First-principles data

We ran DFT-HSE06 on K4MoO5 [P-1] and found that its calculated minimum direct band gap is 4.35 eV. When SrNdGaO₄ [I4mm] is calculated with DFT-r2SCAN (remark: 4f levels left out), the calculated minimum direct band gap is 4.30 eV. We ran DFT-HSE06 on Pb₂SCl₂ [P3̄m1] and found that its calculated minimum direct band gap is 2.33 eV. When MgBe2N2 [P-3m1] is calculated with HSE06+D3, the calculated minimum direct band gap is 7.08 eV, the mass density is 3.23 g/cm3 and the energy above the lowest-energy combination of other phases is -134 meV atom⁻¹. We ran DFT-HSE06 on HgV2O6 [C2/m] and found that its calculated minimum direct band gap is 3.30 eV. When Mn2SbO6 [Cm] is calculated with r2SCAN+U, the calculated minimum direct band gap is 1.11 eV. We ran DFT-r2SCAN on Mg4B6O13 [I-43m] and found that its calculated minimum direct band gap is 5.79 eV. We ran DFT-r2SCAN on lithium oxychloride [R3̄m] and found that its calculated minimum direct band gap is 5.43 eV. We ran DFT-HSE06 on Na4Y3InO8 [C2] and found that its calculated minimum direct band gap is 5.04 eV. We ran DFT-HSE06 on HfZr₂Ir₃Sb₃ [Imm2] and found that its calculated minimum direct band gap is 2.25 eV. When Dy₂GeI₂ [R3̄m] is calculated with DFT-HSE06 (remark: 4f levels left out), the calculated minimum direct band gap is 0.86 eV. When Sr₃H₄(BH₄)₂ [C2/c] is calculated with DFT-r2SCAN, the calculated minimum direct band gap is 3.09 eV. We ran DFT-HSE06 on β-lithium orthotantalate and found that its calculated minimum direct band gap is 6.29 eV. Experimentally, it has a smallest direct gap of 4.85 eV (diffuse reflectance). When Na₂SnTeO₆ [P6₃22] is calculated with r2SCAN+rVV10, the calculated minimum direct band gap is 3.22 eV. We ran DFT-r2SCAN on scandium oxyfluoride [Pca2₁] and found that its calculated minimum direct band gap is 5.10 eV. We ran DFT-HSE06 on CsMgInF₆ [Imma] and found that its calculated minimum direct band gap is 7.02 eV. When La₂BiO₄Cl [P4/mmm] is calculated with DFT-HSE06, the calculated minimum direct band gap is 4.17 eV. We ran DFT-HSE06 on IrSbTe [P2₁3] and found that its calculated minimum direct band gap is 1.60 eV. When Si(BO₃)Cl [Cc] is calculated with DFT-HSE06, the calculated minimum direct band gap is 7.96 eV. When thorium oxyselenide [P4/nmm] is calculated with DFT-HSE06, the calculated minimum direct band gap is 1.58 eV. When it is measured, the band gap is 1.65 eV (single crystal, single-crystal optical absorption). When KTl₂InCl₄ [I4/mmm] is calculated with DFT-HSE06, the calculated minimum direct band gap is 1.99 eV. When zinc aluminate spinel [Fd3̄m] is calculated with r2SCAN+rVV10, the calculated minimum direct band gap is 4.77 eV. When potassium tetrachloroborate [Cmcm] is calculated with r2SCAN+rVV10, the calculated minimum direct band gap is 6.47 eV. We ran DFT-HSE06 on BaIn₂SiTe₆ [I422] and found that its calculated minimum direct band gap is 1.55 eV.